We ran r2SCAN on matlockite-type BaFI and found that its conduction-band effective mass is 0.48 m₀.
We ran PBEsol on Al3PAs2 (P3m1, no. 156) (+1.2% isotropic strain within the (0001) plane) and found that its length of lattice vector a is 4.015 angstrom, its unit cell dimension c is 9.654 angstrom, its crystallographic density Dx is 3.226 g/cc, its mean distance to the closest neighbouring atom is 2.425 angstrom, its shortest As–X distance (X in the first shell) is 2.458 angstrom and its maximum first-shell As–neighbour separation r_max is 2.460 angstrom.
We ran LDA on LaYAl2O6 (P4/mmm, no. 123) and found that its conduction-band effective mass is 0.49 m₀.
When chalcopyrite CuBS2 (-2.4% isotropic strain within the (001) plane) is calculated with PBEsol (remark: without LO-TO splitting), the highest Γ-point phonon frequency is 668 cm^-1.
We ran SevenNet-0 (machine-learned potential) on Hf3ZrSe8 (P-4m2, no. 115) and found that its elastic stiffness constant C44 is 8.91 GPa, its Poisson's ratio νH in the Hill approximation is 0.415, its polycrystalline longitudinal elastic wave velocity vl is 4.028 km/s, its transverse acoustic velocity vT in polycrystalline form is 1.532 km/s and its θD from elastic constants is 180.5 K.
We ran SevenNet-0 (machine-learned potential) on MnO (I-4m2, no. 119) (+0.75% isotropic strain within the (001) plane) (remark: doubtful: it relaxed to a cell whose proportions differ from the given one's by over 8%) and found that its E_strained − E_unstrained is 0.374 meV per atom and its ⟨σ∥⟩ (tension positive) is 0.555 GPa.
We ran PBE on Ru2GeSi (P21) and found that its volume is 14.0 Å^3/atom.
We ran LDA on SnCd3Br8 (P-6m2, no. 187) (remark: doubtful) and found that its conduction-band effective mass is 0.93 m₀.
Measurements on AlSb (F-43m) find a volume of 28.86 Å³/atom (diffraction). We ran r²SCAN+D4 on wurtzite AlSb (P6_3mc, no. 186) and found that its volume is 29.2 Å^3/atom.
When MgZn3O4 (I-42m, no. 121) is calculated with PBE, the volume is 12.3 Å^3/atom.
As measured, unstrained Cs3Sb (DO3, Fm-3m) has a band gap of 1.6 eV. When cubic Cs3Sb (uniaxially strained by +2.4% along [110]) is calculated with HSE06@PBE, the computed band gap Eg is 1.43 eV.
We ran r2SCAN on HfSiC2 (P3m1) and found that its ΔHf is -0.22 eV per atom.
We ran PBEsol on LaFeNi4 (P-6m2) (+2.4% biaxial strain in the (11-20) plane) and found that its volume is 14.2 Å^3/atom.
Experiment gives CaF2 (Fm-3m) a bulk modulus of 86.4 GPa (fluorite). When fluorite CaF2 is calculated with PBE, the bulk modulus B is 78 GPa.
We ran PET-OMAD-S+D3(BJ) (machine-learned potential) on SeO2 (Pmc2_1, no. 26) (-1% isotropic strain within the (001) plane) and found that its E_strained − E_unstrained is 0.761 meV per atom and its ⟨σ∥⟩ (tension positive) is -0.913 GPa.
In the lab, Cd2P2O7 (P-1) at ambient pressure shows a volume of 12.12 Å³/atom (292 K, diffraction). We ran r2SCAN on Cd2P2O7 (C2/m, no. 12) (external pressure of 3 GPa) and found that its volume is 12.2 Å^3/atom.
When NbMnB4 (Pmmm) is calculated with PET-OMat-S (machine-learned potential), the volume is 8.7 Å^3/atom.
We ran PBE+D3(BJ) on WMoTe4 (P2_1/m, no. 11) (uniaxially strained by +2.4% along [100]) and found that its maximum first-shell Te–neighbour separation r_max is 2.851 angstrom and its mean strain normal to the load axis is -0.781 %.
We ran r²SCAN+rVV10 on Pt3Al (Pm-3m) (-1.6% biaxial strain in the (001) plane) and found that its density of electronic states g(E) within roughly 0.2 eV on either side of the Fermi level is 0.635 states/eV per atom and its mean Fermi speed is 4.043 10⁵ m/s.
When Pd2GeSi (Pmn2_1, no. 31) (-2% isotropic strain within the (010) plane) is calculated with PBEsol, the length of lattice vector a is 3.365 angstrom, the b is 5.871 angstrom, the unit cell dimension c is 6.048 angstrom, the crystallographic density Dx is 8.716 g/cc, the mean distance to the closest neighbouring atom is 2.469 angstrom and the shortest Si–X distance (X in the first shell) is 2.427 angstrom.
When TaWMo2Si8 (Cmm2, no. 35) (external pressure of 6 GPa) is calculated with SevenNet-l3i5 (machine-learned potential), the volume is 13.5 Å^3/atom.
When TiSi5N8 (I-4) (at 9 GPa) is calculated with GFN1-xTB (tight binding), the volume is 10.0 Å^3/atom.
When SnPb2S3 (Immm) (+4.5% biaxial strain in the (001) plane, other dimensions held) is calculated with HSE06, the computed Eg (direct) is 0.636 eV.
We ran PBE on Sc3InN4 (P21/m) and found that its crystallographic density Dx is 5.328 g/cc, its mean distance to the closest neighbouring atom is 2.250 angstrom, its length of lattice vector a is 5.576 angstrom, its b is 3.239 angstrom, its unit cell dimension c is 10.70 angstrom and its angle between the a and c axes of the conventional cell is 99.64 deg.
We ran revPBE on PbZrO3 (P4mm, no. 99) (remark: doubtful: it includes the strain energy of another functional's geometry) and found that its energy difference ΔE with respect to the Pm-3m phase is -34.86 meV per atom.
We ran LDA on VS2 (P-3m1, no. 164) and found that its volume is 15.4 Å^3/atom.
We ran LAK on La3Re2O10 (C2/m, no. 12) ((001) plane strained biaxially by -2.25%, remaining dimensions unchanged) and found that its magnetization M is 0.07 μB per atom.
We ran LDA on cubic perovskite TlMnF3 and found that its conduction-band effective mass is 0.48 m₀.
When Hf2ZrTiO8 (C222, no. 21) (+1.5% isotropic strain within the (001) plane) is calculated with PBEsol, the conduction-band effective mass is 0.90 m₀.
We ran PBEsol on Sc2Sb2SeTe5 (Cm, no. 8) and found that its crystallographic density Dx is 5.890 g/cc, its mean distance to the closest neighbouring atom is 2.846 angstrom, its length of lattice vector a is 20.21 angstrom, its b is 4.109 angstrom, its unit cell dimension c is 7.180 angstrom and its angle between the a and c axes of the conventional cell is 96.69 deg.
We ran PBE on Ca2Zn5O7 (R3m, no. 160) and found that its crystallographic density Dx is 4.442 g/cc, its mean distance to the closest neighbouring atom is 2.023 angstrom, its length of lattice vector a is 3.394 angstrom, its unit cell dimension c is 58.35 angstrom and its average Ca-site bond length (4 nearest neighbors) is 2.190 angstrom.
When PbZnTe2 (R3m, no. 160) is calculated with MACE-MPA-0 (machine-learned potential), the minimum optical phonon frequency ω_min at the Γ point (imaginary modes negative) is 15.53 cm^-1.